Calculated properties

crystal	symmetry	case	theory	remark	result	experiment
MgPb2TeO6(110) surface	C2/m	alternative termination	r²SCAN+U	may be polar	surface energy γ 1.45 J m-2	-
silver gold aluminum oxide (AgAuAl2O4)	P-6m2	-	DFT-HSE06	-	theoretical smallest direct gap 2.71 eV	-
titanium niobium carbide (Ti2NbC)	C2/m	(001) face	DFT-r2SCAN	-	surface energy γ 2.22 J m-2	-
FeNi7 intermetallic	P4/mmm	-	DFT-r2SCAN	-	maximum on-site magnetic moment 3.12 Bohr magnetons; saturation magnetisation μ_0M_s 1.09 T; magnitude of the spin polarization at the Fermi level 72 %; energy advantage of parallel spin alignment over the best alternative arrangement 35 meV per magnetic atom	-
MnPt3B	Pm-3m	-	DFT-r2SCAN	-	volume 14.6 Å³/atom	-
molybdenum cobalt phosphide (MoCoP2)	P63/mmc	-	DFT-PBEsol	-	ρ_calc 7.03 g/cm3; signed distance to the hull of all other phases (positive above) -1 meV per atom; DOS at the Fermi level 0.46 per eV per atom	-
Zr35Ti36IrAl36 intermetallic	R-3m	-	DFT-r2SCAN	-	ΔEf -0.37 eV atom⁻¹	-
barium hafnium oxide (Ba3Hf2O7)	I4/mmm	ion: Cu, by: interstitial, directions: 1	a search for hops corrected in HSE06 (with a learned potential, which alone relaxed some or all structures)	here with no correction for the supercell's size	Em (Cu_i, lowest-barrier path, HSE06) 0.444 eV	-
o-SiP	-	-	DFT-HSE06	-	theoretical smallest direct gap 1.97 eV	band gap 1.71 eV
KAuGa3 intermetallic	I4mm	-	r²SCAN+rVV10	-	particle elongation (Gibbs–Wulff construction) 1; flatness of the crystal's equilibrium form 1.02; area fraction of the dominant facet family in the Wulff shape 37 %; ⟨γ⟩_Wulff 0.72 J m-2; formation energy of a 5-nanometer particle -0.118 eV atom⁻¹; sphericity (Wulff construction) 0.95	-
RbSb2Se4	P-1	-	r²SCAN+rVV10	-	ρ_calc 5.12 g/cm3; signed distance to the hull of all other phases (positive above) -15 meV per atom; cohesion energy 3.05 eV atom⁻¹	-
Al4C2SeS	I-4	substitutional N on the S site	r²SCAN, against HSE06's band edges	-	acceptor level above the VBM 0.45 eV; depth of the deepest CTL from the closest band edge 0.45 eV	-
LiSr8	I4/mmm	(310) surface	DFT-r2SCAN	perhaps lowered by a distortion	surface energy γ 0.38 J m-2	-
rubidium neptunium oxide (Rb2NpO4)	I4/mmm	-	r²SCAN+U	-	ρ_calc 6.01 g/cm3	-
AlSbO3	R3m	-	DFT (LDA)	-	hydrogenic donor binding energy 16.6 meV; effective Bohr radius of a hydrogenic donor 21.9 Å; hydrogenic acceptor ionization energy EA 125.1 meV; acceptor Bohr radius 3.0 Å; static permittivity εs in the screened Coulomb potential of a point charge 19.8	-
Y5Cu2	C2/c	-	DFT-r2SCAN	-	volume 26.7 Å³/atom	-